nickel cyanamide (P6̄m2, #187) by r²SCAN -> formation energy 0.0 eV/atom
Hg1 K2 Se4 Si1 (I4̄2m, #121) by HSE06 -> calculated smallest direct gap 2.916 eV
YTaN2 (P63/mmc) by PET-OMat-S (machine-learned potential) -> shear modulus (Hill average) 159.5 GPa, Young's modulus (Hill average) 390.5 GPa, elastic constant C11 435.4 GPa, elastic constant C12 132.7 GPa, elastic constant C13 129.4 GPa, elastic constant C33 468.4 GPa
NbPt3 (Pm-3m) by r²SCAN -> lattice constant a 3.973 Å, density 17.95 g/cm³, mean distance to the nearest neighbour 2.810 Å, mean distance from Pt to its 12 nearest neighbours 2.810 Å
Pt2NiGa (P4/mmm), +6.75% shear strain between [001] and [100] by GGA-PBEsol -> lowest optical phonon at the zone centre (negative if imaginary) 61.87 cm⁻¹
Al3 In1 Mg2 O8 (Cm, #8) by optPBE-vdW -> volume 10 Å³/atom
scandium digermanide (Cmcm, #63) by HISS -> volume 18 Å³/atom
WZ indium(III) arsenide, uniaxial [112̄0] strain of -1% by r²SCAN -> volume 28 Å³/atom [experiment: unstrained InAs (F-43m): volume 27.79 Å³/atom (diffraction)]